DFT results

With vdW-DF2, we obtain for TiVO$_{4}$ (space group Cmmm, orthorhombic) a total magnetic moment per atom of 0.17 μB per atom. With DFT (LDA), we obtain for MnBi (space group P6$_{3}$/mmc, hexagonal) a total magnetic moment per atom of 1.61 μB per atom. In experiments on MnBi (P63/mmc), the net moment is 2.05 μB/atom (at 5 K, by magnetometry, on a single crystal).